- tetragonal Ru2Si2U (I4/mmm, no. 139): HISS (remark: not the ground state) net magnetic moment μ 0.00 μ_B/atom
- cubic trimanganese silicide (Mn3Si) (Fm-3m, no. 225), uniaxial strain ∥ [111]: -0.5%: GGA-PBEsol (remark: doubtful) net magnetic moment μ 0.27 μ_B/atom
- orthorhombic CoFeNiV (Pmmm, no. 47): WC (remark: doubtful) net magnetic moment μ 0.43 μ_B/atom
- MgCoCuZn (Pmmm), on the lattice of MgRhCuZn: AM05 net magnetic moment μ 0.00 μ_B/atom
- MnCoB2 (Pmc21): HSE net magnetic moment μ 0.96 μ_B/atom; vs observed: Co0.5Mn0.5B (alloy, Pnma): saturation moment per atom 0.4245 μB (VSM)
- monoclinic Cu2MnS3SeSi (Cm, no. 8), pressure: 5 GPa: r²SCAN net magnetic moment μ 0.62 μ_B/atom
- monoclinic EuSe4Ta (C2/c, no. 15): r²SCAN net magnetic moment μ 1.06 μ_B/atom
- rhombohedral KS2Tm (R-3m, no. 166): GGA-PBEsol net magnetic moment μ 0.50 μ_B/atom
- tetragonal FeMnNiPt3 (P4mm, no. 99): GGA-PBEsol (remark: not the ground state) net magnetic moment μ 1.18 μ_B/atom
- monoclinic HfSe8V2Zr (P2/m, no. 10): v2-sregTM net magnetic moment μ 0.18 μ_B/atom
- PdF2-type nickel fluoride (Pa-3, no. 205), uudd state: PBEsol+U net magnetic moment μ 0.00 μ_B/atom
- tetragonal Co6MgScTi4 (I4/mmm, no. 139), pressure: 15 GPa: optB88-vdW net magnetic moment μ 0.00 μ_B/atom
- tetragonal CoNi2Pd (P4/mmm, no. 123): WC net magnetic moment μ 0.84 μ_B/atom
- MnPSe4 (C2/m): HSE net magnetic moment μ 0.46 μ_B/atom
- tetragonal CrInRh2 (I4/mmm, no. 139): rSCAN net magnetic moment μ 0.00 μ_B/atom
- cubic MnMoRuZn (F-43m, no. 216): TM net magnetic moment μ 0.23 μ_B/atom
- tetragonal CrGd2O6 (I-42m, no. 121): PBEsol+SOC net magnetic moment μ 1.55 μ_B/atom
- tetragonal CrNa3O4 (I-42m, no. 121): DFT-LDA net magnetic moment μ 0.12 μ_B/atom
- CrPtF6 (P-1), on the lattice of CuPtF6: r²SCAN net magnetic moment μ 0.25 μ_B/atom
- cubic CoW (Pm-3m, no. 221): r²SCAN (remark: not the ground state) net magnetic moment μ 1.16 μ_B/atom
- rhombohedral Bi2LiO6Ru (R3, no. 146): TASK (remark: not the ground state) net magnetic moment μ 0.30 μ_B/atom
- monoclinic C14H24CoN2O15As4 (C2/c, no. 15): LDA+U net magnetic moment μ 0.05 μ_B/atom
- tetragonal Fe4Ge2IrPd (P-4m2, no. 115): mBEEF net magnetic moment μ 1.30 μ_B/atom
- Mg6MnO8 (Fm-3m), -1% uniaxial strain along [001]: DFT-LDA net magnetic moment μ 0.20 μ_B/atom
- VOF (P41212): r²SCAN net magnetic moment μ 0.67 μ_B/atom
- cubic CrPt12 (Im-3, no. 204): optB86b-vdW (remark: not the ground state) net magnetic moment μ 0.09 μ_B/atom
- rhombohedral Br6CsOs (R-3m, no. 166), pressure: 1 GPa: GGA-PBEsol net magnetic moment μ 0.37 μ_B/atom
- tetragonal CoMn4Ni15 (P4/mmm, no. 123): GGA-PBEsol net magnetic moment μ 1.15 μ_B/atom
- tetragonal MoNbPt6 (P4/mmm, no. 123), (001)-plane biaxial strain: -1.5%: r²SCAN net magnetic moment μ 0.38 μ_B/atom
- tetragonal AuCo4Sn5 (P4/mmm, no. 123): WC net magnetic moment μ 0.24 μ_B/atom
- Mn3Fe2Pt (P3m1): AM05 (remark: not the ground state) net magnetic moment μ 2.65 μ_B/atom
- tetragonal MnRh2Sc (P4/mmm, no. 123): MVS net magnetic moment μ 1.16 μ_B/atom